We ran r2SCAN meta-GGA on B2 AuZn (#221) and found that its atomic volume is 16 Å3/atom. In experiments on AuZn (Pm-3m), the volume is 15.48 Å³/atom (diffraction).
When monoclinic Zn₃As₂S₂Cl₈ (#12) (at p = 4 GPa) is calculated with GGA-PBE, the computed bandgap is 2.3 eV.
We ran LDA (VWN) on a sheet of HfSe₂ and found that its directionally averaged hole effective mass (harmonic mean) is 0.160 m_e.
We ran GGA-PBEsol on tetragonal TiRh (#129) and found that its density is 8.357 g/cm3, its average nearest-neighbor distance is 2.504 Å, its lattice parameter along the a axis is 3.214 Å, its length of lattice vector c is 5.802 Å and its average distance from the Rh site to its 9 nearest neighbors is 2.733 Å. Experiment gives TiRh (phase not stated) a density of 8.31 g/cm³.
When a sheet of As₄Se₄BrClI₂ (uniaxial strain of +2.25% parallel to the shortest primitive vector) is calculated with GGA-PBE, the computed minimum direct energy gap is 1.347 eV.
We ran GGA-PBEsol on hexagonal CsSr₂AsCl₂ (#187) and found that its atomic volume is 33 Å3/atom.
We ran HSE06+D3(BJ) on trigonal ordered Sc₀.₅Al₀.₅N (#156) and found that its computed bandgap is 4.4 eV.
When rhombohedral KCrSe₂ (#160) (cell parameters taken from KTiSe₂) is calculated with GGA-PBE, the net magnetic moment μ is 0.8 Bohr magnetons per atom. When unstrained KCrSe2 (R-3m) is measured, the saturation moment per atom is 0.6825 μB (in a saturating field, 2 K, vibrating-sample magnetometry).